Calculated properties

Task: estimate the r2SCAN+rVV10 result for Bi3SbTe6 (R3m) (with the lattice vectors of Bi3AsTe6).
Answer: calculated band gap 0.50 eV

Task: estimate the rev-vdW-DF2 result for VP2S6 (R3).
Answer: calculated band gap 0.00 eV

Q: What does r2SCAN+SOC give for Nb5WCo4 (P4/mmm) (-0.75% uniaxial strain along [001])?
A: The calculated band gap is 0.00 eV.

Task: estimate the r2SCAN+D3(BJ) result for NaLiNb2S4 (P-3m1).
Answer: calculated band gap 0.80 eV

Q: What does HISS give for Na2Al2As3 (P21/c) (+2.4% isotropic strain within the (010) plane)?
A: The calculated band gap is 2.13 eV.

Task: estimate the HISS result for C8H10Sb2 (P21/c).
Answer: calculated band gap 0.35 eV

Q: What does r²SCAN give for KRuO3 (P21/c) (+1% biaxial strain in the (001) plane, other dimensions held) (remark: doubtful: two programs disagree under PBEsol)?
A: The calculated band gap is 0.89 eV.

Q: What does HSE06 give for PtNiCu3Al5 (P4mm)?
A: The calculated band gap is 0.00 eV.

Q: What does SCAN give for TaCuAgAl (F-43m)?
A: The calculated band gap is 0.00 eV.

Q: What does sX-LDA give for AgSbTe2 (R-3m)?
A: The calculated band gap is 0.00 eV.
Measurements on AgSbTe2 (rocksalt, Fm-3m) find a band gap of 0.01 eV.

Q: What does B3PW91 give for Y6WO12 (R-3)?
A: The calculated band gap is 4.78 eV.

Q: What does PBEsol give for Ag5Se2Cl (C2/m) (+1.6% isotropic strain within the (001) plane) (remark: doubtful: it relaxed to a cell whose proportions differ from the given one's by over 8%)?
A: The calculated band gap is 0.48 eV.

Task: estimate the HSE06 result for BaSrNi2Zn2Ge4 (C222) (8 GPa).
Answer: calculated band gap 0.00 eV

Task: estimate the HSE06+D3 result for AlSCl (R3m) (uniaxial [11-20] strain of +1.6%, laterally clamped).
Answer: calculated band gap 4.76 eV

Q: What does rVV10 give for ScRhPb (Pnma)?
A: The calculated band gap is 0.00 eV.

Task: estimate the HSEsol result for Ga2P2SnO8 (P-3).
Answer: calculated band gap 4.48 eV

Task: estimate the B3LYP result for Ca5MgSe6 (P-62m).
Answer: calculated band gap 3.61 eV

Q: What does HSE06 give for PtV2Ge4 (R-3m) (with the lattice vectors of PtNi2Ge4)?
A: The calculated band gap is 0.00 eV.

Task: estimate the r²SCAN result for Hg4SeS3 (Cmmm) (with the lattice vectors of Pb4SeS3).
Answer: calculated band gap 0.00 eV

Task: estimate the HSE12s+SOC result for Cu4Al5 (P-1).
Answer: calculated band gap 0.00 eV

Task: estimate the DD-RSH-CAM result for CrAlF6 (P4/mmm) (↑↑↓ spin order).
Answer: calculated band gap 11.68 eV

Task: estimate the r²SCAN result for URhAl (P-62m) (+0.75% uniaxial strain along [0001]).
Answer: calculated band gap 0.00 eV
In the lab, unstrained URhAl (P-62m) shows a band gap of 0 eV (a metal, no gap).

Task: estimate the rev-vdW-DF2 result for ZrSeTe (P3m1).
Answer: calculated band gap 0.00 eV

Task: estimate the HSE06+D3 result for C4H5IN2O (P-1) (-4.5% isotropic strain within the (010) plane).
Answer: calculated band gap 4.63 eV